First-principles data

* ScBiO2Se in Cmcm: DFT (PBEsol) energy of formation -2.0 eV per atom
* 1T-SnSe2 in P-3m1: HSE03 calculated smallest direct gap 1.362 eV [expt.: smallest direct gap = 1.62 eV (optical measurement)]
* YNbO4 in P2/c: DFT (PBE) (remark: doubtful: it includes the strain energy of another functional's geometry) energy of formation -3.2 eV per atom
* ordered As2S1.5Se1.5 in Cm, 2D slab, 2 layers: PBE+D4 (remark: doubtful) electron affinity 4.4 eV
* ferroelectric orthorhombic HfO2, neutral hafnium-site vacancy (VHf), 24-atom cell, O-rich: MACE-MPA-0 (machine-learned potential) defect formation energy 4.8 eV
* Bi2Se3 in Pnma, (100) surface, 17.5 Å film: DFT (PBEsol) mean distance to the nearest neighbour 2.781 Å, distance between the film's outermost nuclei 17.14 Å, shortest distance between two atoms 2.680 Å
* CaCuPt4 in Cmmm: DFT (r2SCAN) volume 17 Å³ per atom
* Cd3STe2 in I-4m2, (100) face, 4.5 Å film: DFT (LDA) calculated band gap 1.6 eV